| Crystal | Symmetry | System | Method | Remark | Result | observed |
|---|---|---|---|---|---|---|
| CsLiCuAgBr$_4$ | C2, #5 | - | r2SCAN | - | hole effective mass (harmonic mean over directions) 1.237 m_e; maximum zone-centre vibrational frequency of the computational cell 305.4 cm⁻¹; mixing energy relative to CsLiCu$_2$Br$_4$ and CsLiAg$_2$Br$_4$ in the I222 structure 2.047 meV atom⁻¹ | - |
| Ca$_2$PdSn$_3$ | Cm, #8 | - | r2SCAN | - | unit cell dimension a 10.98 Å; lattice constant b 4.903 Å; c 7.685 Å; ρ$_{calc}$ 5.910 g/cm3; ⟨d$_{NN}$⟩ 2.868 Å; lattice angle β of the conventional cell 132.5 degrees | - |
| K2NaAuO | P4/mmm | - | r2SCAN | - | V/N 25.3 Å³/atom | - |
| Ni$_3$Au$_3$Pd$_2$ | C222, #21 | - | LDA | - | calculated band gap 0.00 eV | - |
| Sr$_2$PdAgN | P4/mmm, #123 | - | r²SCAN+SOC | - | V/N 22.5 Å³/atom | - |
| CuAg$_2$C$_3$N$_3$S$_3$ | Cm, #8 | - | r²SCAN+D3(BJ)-ATM | - | mean electronic dielectric constant ε$_∞$ 3.741; n$_{avg}$ (long-wavelength limit, mean over directions) 1.934 | - |
| Hg4S3Te | R3m | on the lattice of Cd4S3Te | HSE06 | - | calculated band gap 0.00 eV | - |
| MgAg$_2$Cu | I4/mmm, #139 | +1.2% biaxial strain in the (110) plane | PET-OMAD-S (machine-learned potential) | - | energy relative to the unstrained structure 2.132 meV atom⁻¹; half-trace of the in-plane stress tensor (compression negative) 1.831 GPa | - |
| SiGe$_4$C | P3m1, #156 | +1.5% uniaxial strain along [1-100] | PET-MAD-S 1.6 (machine-learned potential) | without LO-TO splitting | top zone-centre optical mode 639 cm⁻¹ | - |
| Ta$_2$WSnSe$_8$ | P3m1, #156 | - | r²SCAN+rVV10 | - | ρ$_{calc}$ 7.905 g/cm3; ⟨d$_{NN}$⟩ 2.612 Å; unit cell dimension a 3.482 Å; c 25.93 Å; average Sn-site bond length (6 nearest neighbors) 2.674 Å | - |
| Ge$_3$O$_4$ | P2$_1$/c, #14 | - | rVV10 | - | average Ge-site bond length (first coordination sphere) 1.950 Å | - |
| Nb3Rh | Pm-3n | - | optPBE-vdW | - | density of states N(E) averaged over approximately E$_F$ ± 0.2 eV 0.811 states/eV per atom | - |
| VCrIr$_3$Mn$_3$ | P$\bar{6}$m2, #187 | +1% uniaxial strain along [11-20] | PBEsol | - | average strain perpendicular to the loading direction -0.277 % | - |
| Ga$_5$AlN$_2$Sb$_4$ | P3m1, #156 | - | vdW-DF2 | - | density of states N(E) averaged over approximately E$_F$ ± 0.4 eV 0.160 states/eV per atom | - |
| Cd$_2$Sn$_2$P$_3$Sb | C2, #5 | +4.5% biaxial strain in the (010) plane, other dimensions held | r2SCAN | doubtful: the gap is so narrow that the bands may be crossed or inverted | calculated direct gap E$_g$,dir 0.104 eV | - |
| monoclinic hafnium oxide | - | - | PET-MAD-S 1.6 (machine-learned potential) | - | average lattice thermal conductivity at 300 K 12.54 W m-1 K-1; average lattice thermal conductivity of the isotopically pure crystal at 300 K 12.59 W m-1 K-1 | thermal conductivity = 1.14 W/(m K) (monoclinic) |
| TlSe-type InGaTe$_2$ | - | at 1 GPa | r2SCAN | - | V/N 29.7 Å³/atom | - |
| AlLa$_2$Y | P4/mmm, #123 | on the lattice of MgLa2Y | PBEsol | - | ⟨d$_{NN}$⟩ 3.442 Å; average Al-site bond length (14 nearest neighbors) 3.670 Å | - |
| InSbGeTe$_4$ | R3m, #160 | - | HSE06 | - | calculated direct gap E$_g$,dir 1.016 eV | - |
| HgGaCl | P3m1, #156 | - | HSE12 | - | calculated band gap 1.32 eV | - |
| BaPdAlGa | R3m, #160 | - | PBEsol | doubtful | resistivity ρ at 300 K 91.4 μΩ cm | - |
| Au$_2$CrO$_2$ | P$\bar{3}$m1, #164 | -0.5% biaxial strain in the (0001) plane | HISS | doubtful: the k-mesh, or the interpolation on it, may be too coarse | total magnetic moment per atom 0.60 Bohr magnetons per atom | - |
| Ta$_2$VB$_4$ | Immm, #71 | - | r2SCAN | - | resistivity ρ at 300 K 13.4 μΩ cm | - |
| La$_4$SnSe$_3$ | I4/mmm, #139 | - | MACE-MPA-0 (machine-learned potential) | - | Hill-averaged shear modulus G$_H$ 32.30 GPa; Hill-averaged Young's modulus 82.26 GPa; elastic tensor component C$_{11}$ 142.8 GPa; elastic tensor component C$_{12}$ 18.43 GPa; elastic tensor component C$_{13}$ 18.56 GPa; elastic tensor component C$_{33}$ 147.8 GPa | - |
| In$_2$YSi$_2$ | I4/mmm, #139 | - | PET-MAD-S 1.6 (machine-learned potential) | - | softest optical mode frequency at q = 0 (negative if unstable) -37.83 cm⁻¹ | - |
| InSi$_5$ | P4/mmm, #123 | - | PET-OMAD-S (machine-learned potential) | - | ΔE$_f$ 0.34 eV/atom | - |
| Zn$_2$SbTe | Amm2, #38 | - | PBEsol | - | resistivity ρ at 300 K 28.5 μΩ cm | - |
| ReRu$_2$ | P6$_3$/mmc, #194 | - | PBEsol | - | resistivity ρ at 300 K 8.7 μΩ cm | - |
| MgGeP$_2$O$_8$ | C2/m, #12 | - | SCAN+rVV10 | - | electron effective mass 0.58 m_e | - |
| InGa$_2$ | R$\bar{3}$m, #166 | - | OFR2 | - | ΔE$_f$ 0.09 eV/atom | - |
| BaAl2O4 | P6322 | -0.75% uniaxial strain along [1-100] | rigid-ion Morse (force field) | - | V/N 14.7 Å³/atom | unstrained BaAl2O4 (P6322): volume = 14.82 Å³/atom (diffraction) |
| La2Rh4NiPdB2 | I4/mmm | - | HSE06 | - | V/N 15.1 Å³/atom | - |